DFT results

| compound | symmetry | case | measured | method | result |
|---|---|---|---|---|---|
| orthorhombic Ge2NbTi | Cmmm | at 5 GPa | - | r2SCAN | a-axis length 3.615 angstrom; unit cell dimension b 4.658 angstrom; lattice parameter c 7.530 angstrom; theoretical density 7.491 g/cc; mean nearest-neighbour distance 2.590 angstrom |
| chalcopyrite copper gallium diselenide | I-42d | at 4 GPa | CuGaSe2 (I-42d) at ambient pressure: a = 5.61 Å (298 K); CuGaSe2 (chalcopyrite, I-42d) at ambient pressure: density = 5.56 g/cm³ | PBEsol | a-axis length 5.499 angstrom; lattice parameter c 10.94 angstrom; theoretical density 5.849 g/cc; mean nearest-neighbour distance 2.362 angstrom; shortest bond length from Ga to its first coordination sphere 2.408 angstrom; maximum distance from Ga to its first-shell neighbors 2.408 angstrom |
| trigonal GeSn | P3m1 | +2% biaxial strain in the (0001) plane | - | r2SCAN | a-axis length 4.403 angstrom; lattice parameter c 14.22 angstrom; theoretical density 5.324 g/cc; mean nearest-neighbour distance 2.623 angstrom; shortest bond length from Ge to its first coordination sphere 2.498 angstrom; maximum distance from Ge to its first-shell neighbors 2.684 angstrom |
| trigonal MoS2Te2W | P3m1 | +1.6% uniaxial strain along [1-100] | - | rev-vdW-DF2 | a-axis length 3.386 angstrom; lattice parameter c 13.24 angstrom; theoretical density 7.641 g/cc; mean nearest-neighbour distance 2.532 angstrom; shortest bond length from Mo to its first coordination sphere 2.436 angstrom; maximum distance from Mo to its first-shell neighbors 2.728 angstrom |
| monoclinic Mo2Se2Te6WZr | Pm | at 4 GPa | - | rev-vdW-DF2 | a-axis length 6.081 angstrom; unit cell dimension b 3.416 angstrom; lattice parameter c 13.38 angstrom; theoretical density 8.307 g/cc; mean nearest-neighbour distance 2.654 angstrom; shortest bond length from W to its first coordination sphere 2.557 angstrom |
| SnGeSi2O8 | C2 | -1.5% biaxial strain in the (001) plane | - | PBE | a-axis length 7.182 angstrom; unit cell dimension b 7.164 angstrom; lattice parameter c 7.395 angstrom; theoretical density 3.277 g/cc; mean nearest-neighbour distance 1.674 angstrom; shortest bond length from O to its first coordination sphere 1.635 angstrom |
| orthorhombic Mn2Na3O6Ta | Fddd | - | - | PBE+U | a-axis length 6.545 angstrom; unit cell dimension b 9.186 angstrom; lattice parameter c 19.08 angstrom |
| zinc-blende indium phosphide | - | +2% uniaxial strain along [111] | unstrained InP (F-43m): density = 4.787 g/cm³ (300 K); unstrained InP (cubic, F-43m): a = 5.869 Å | PBEsol | a-axis length 5.901 angstrom; theoretical density 4.714 g/cc; mean nearest-neighbour distance 2.551 angstrom; shortest bond length from P to its first coordination sphere 2.551 angstrom; maximum distance from P to its first-shell neighbors 2.570 angstrom; average transverse strain -0.444 % |
| AlVRe2 | F-43m | - | - | PBEsol | a-axis length 6.075 angstrom; theoretical density 13.34 g/cc; mean nearest-neighbour distance 2.631 angstrom; shortest bond length from Al to its first coordination sphere 2.631 angstrom; maximum distance from Al to its first-shell neighbors 2.631 angstrom |
| orthorhombic TaTi | Cmmm | - | - | PBE | a-axis length 3.285 angstrom; unit cell dimension b 4.640 angstrom; lattice parameter c 4.636 angstrom; theoretical density 10.75 g/cc; mean nearest-neighbour distance 2.841 angstrom; shortest bond length from Ti to its first coordination sphere 2.841 angstrom |
| monoclinic Li7NaO4 | Cm | +0.5% biaxial strain in the (010) plane | - | PBEsol | a-axis length 11.40 angstrom; unit cell dimension b 3.289 angstrom; lattice parameter c 5.826 angstrom; theoretical density 2.095 g/cc; mean nearest-neighbour distance 1.950 angstrom; shortest bond length from O to its first coordination sphere 1.873 angstrom |
| beta′-RuTa | - | +2% biaxial strain in the (110) plane | unstrained RuTa (L1_0, P4/mmm): density = 14.83 g/cm³; unstrained RuTa (P4/mmm): a = 3.155, c = 3.206 Å (diffraction) | PBEsol | a-axis length 3.015 angstrom; lattice parameter c 3.458 angstrom; theoretical density 14.92 g/cc; mean nearest-neighbour distance 2.708 angstrom; shortest bond length from Ru to its first coordination sphere 2.708 angstrom; maximum distance from Ru to its first-shell neighbors 3.458 angstrom |
| hexagonal chromium antimonide (CrSb) | P6_3/mmc | at 7.5 GPa | CrSb (NiAs type, P63/mmc) at ambient pressure: a = 4.13, c = 5.45 Å; CrSb (hexagonal, P63/mmc) at ambient pressure: density = 7.08 g/cm³ | LDA | a-axis length 3.813 angstrom; lattice parameter c 5.529 angstrom; theoretical density 8.291 g/cc; mean nearest-neighbour distance 2.599 angstrom |
| monoclinic NiTe4V | P2_1/m | - | - | PBEsol | a-axis length 6.131 angstrom; unit cell dimension b 3.583 angstrom; lattice parameter c 13.02 angstrom; theoretical density 7.215 g/cc; mean nearest-neighbour distance 2.564 angstrom; lattice angle β of the conventional cell 93.74 deg |
| tetragonal Ho2MnSe4 | I-42d | - | - | PBE | a-axis length 9.573 angstrom; lattice parameter c 8.404 angstrom |
| monoclinic MoNTi | C2/c | - | - | PBEsol | a-axis length 5.941 angstrom; unit cell dimension b 8.013 angstrom; lattice parameter c 4.144 angstrom; theoretical density 7.415 g/cc; mean nearest-neighbour distance 2.025 angstrom |